Computed values

Compound; Space group; System; Theory; Result; experiment
ThSi2; #191; -; PBE; volume 20.5 A^3/atom; volume 19.35 Å³/atom (diffraction)
Ir2BaB2; #139; (001) face; r2SCAN; specific surface energy 0.89 J/m2; -
CdBi2O6; #162; -; HSE06; computed min. direct gap 1.61 eV; -
Cu2Ca3Si2; #71; -; r2SCAN; volume 22.9 A^3/atom; -
Ru5V2HfGe2; #166; -; r2SCAN; magnetic moment 0.00 μB per atom; -
ThLaTe6; #38; -; vdW-DF3-opt2; formation energy from the elements -1.05 eV atom⁻¹; -
n-type H/Si3Ge1/Br with a 2D carrier density n_s = 6×10¹² cm⁻²; -; -; our DFT code (LDA, rigid bands); band gap change due to the Stark effect -137 meV; -
CuAlO2, doped with 10^20 cm⁻³ Mg, grown at 1100 °C with anion share 0 and copper share 0.5; -; -; VASP (PBEsol); chemical-potential supersaturation -0.544 eV; -